Formula, Symmetry, System, Method, Remark, Result, experiment
monoclinic CaMg₂PAs, "Cm, No. 8", -, DFT-r2SCAN, -, mean electronic dielectric constant ε∞ 7.332; n∞ (orientational average) 2.708, -
rhombohedral ordered InP₀.₂₅As₀.₂₅Sb₀.₅, "R3m, No. 160", at 1.5 GPa, MACE-MPA-0+D3(BJ) (machine-learned potential), -, frequency of the lowest Γ-point optical mode (negative values denote imaginary frequencies) 24.64 cm^-1, -
hexagonal Sr₃As₂P, "P6̄2m, No. 189", -, TM, -, heat of formation -1.1 eV per atom, -
tetragonal TiTa₂Nb₃, "P4/mmm, No. 123", lattice parameters set to TiTa₂Mo₃ values, PET-OMAD-S (machine-learned potential), -, frequency of the lowest Γ-point optical mode (negative values denote imaginary frequencies) 58.48 cm^-1, -
cubic NbCo₂Sn, -, -, HISS, without LO-TO splitting, highest optical phonon frequency at Γ 222 cm^-1, -
rhombohedral copper indium telluride, "R3m, No. 160", -, DFT-PBEsol, -, mean atomic volume 29 Å^3/atom, CuInTe2 (I-42d): volume = 29.33 Å³/atom (diffraction)
Y6InBiC2, Fm-3m, -, BEEF-vdW, -, theoretical E_gap 0.0 eV, -
BaRuFeO6, P312, -, DFT-r2SCAN, -, maximum atom-resolved spin moment 2.497 Bohr magnetons, -
tetragonal MgCu₂SnS₄, "P4̄2m, No. 111", -, DFT-HSE06, -, "theoretical direct gap Eg,dir 1.270 eV", MgCu2SnS4 (I-42m): band gap = 1.6 eV
tetragonal BaAlSiF, "P4/nmm, No. 129", -, BLYP, doubtful: it includes the strain energy of another functional's geometry, heat of formation -1.7 eV per atom, -
BaMg4Sn2Si, P4/mmm, -, DFT-PBEsol, -, frequency of the lowest Γ-point optical mode (negative values denote imaginary frequencies) 53.32 cm^-1, -
half-Heusler TiPdGe, -, biaxially strained by +1.5% in the (110) plane, DFT-r2SCAN, -, theoretical E_gap 0.6 eV, -